compound, symmetry, theory, remark, formation energy from the elements [eV atom⁻¹], experiment
Y2Zn2In, P4/mbm, DFT-HSE06, doubtful: it includes the strain energy of another functional's geometry, -0.49, -
orthorhombic NiSi, Pmmn, LAK, doubtful: it includes the strain energy of another functional's geometry, -0.29, NiSi (Pnma): formation enthalpy = -86.3 kJ/mol
tetragonal Sr₄Ir₄Ga₂PbGe, I4mm, DFT-HSE06, doubtful: it includes the strain energy of another functional's geometry, -0.54, -
monoclinic AlBN₂, P2₁/m, RPA@r2SCAN, -, 0.15, -